DFT results

Crystal	Space group	Case	Method	Remark	Result	experimental value
Ba2SrS3	P-3m1	(10-10) surface, 7.6 Å film	HLE17	-	E_vac − E_VBM 5.76 eV	-
In7GaSe8	R3m	-	HISS	-	m_e* 0.15 m₀	-
Cd8Zn8SeO15	R3m	-	DFT (r2SCAN)	-	theoretical energy gap between occupied and unoccupied states 0.000 eV	-
V3S4 (trivanadium tetrasulfide)	C2/m	-	PET-OMat-S (machine-learned potential)	not the ground state	volume per atom 15.5 Å³/atom	volume = 15.62 Å³/atom (diffraction)
Ni2AuCu	I-4m2	-	MACE-MPA-0 (machine-learned potential)	-	c44 82.92 GPa; ν (Hill average) 0.339; polycrystalline longitudinal sound velocity 4.334 km s⁻¹; transverse acoustic velocity v_T in polycrystalline form 2.138 km s⁻¹; Debye temperature Θ_D from the average sound velocity 304.7 K	-
Hf2InC MAX phase	P63/mmc	Ta substituting for Hf, 6.25% Ta	DFT (r2SCAN)	-	a 3.302 Å; c-axis length 14.72 Å; mean dopant-site bond length (CN = 3) 2.195 Å; relative change in volume per atom -0.855 %	-
DyCu2Si2	I4/mmm	-	DFT-PBEsol	-	net magnetic moment μ 0.94 μB/atom	-
6R-tantalum disulphide	-	In substituting for Ta (In_{Ta}) (site 1 of 2), 1 in 8	DFT (LDA)	-	density of states N(E) averaged over approximately E_F ± 0.4 eV 0.460 states/eV per atom	-
Ti2Pd2InSb	Fdd2	neutral vacant Ti site (Va_{Ti}), 24-atom cell, from the pure elements	DFT-PBEsol	doubtful	formation energy 2.94 eV	-
TaMo3Ge7Si	Pm	Hf substituting for Mo (Hf_{Mo}) (next to 9 Ge), 1 in 6	DFT-PBEsol	-	density of states N(E) averaged over approximately E_F ± 0.4 eV 0.344 states/eV per atom	-
Ni2Si (dinickel silicide)	P4/nmm	(100) slab, 8.5 Å film	MS1	-	workfunction 4.78 eV	Ni2Si (Pnma): work function = 4.94 eV
BaV3O8	P21/m	Sr substituting for Ba (Sr_{Ba}), 1 in 4	DFT (r2SCAN)	-	net spin magnetization integrated over the cell 4 Bohr magnetons; maximum site-projected spin moment 0.710 Bohr magnetons	-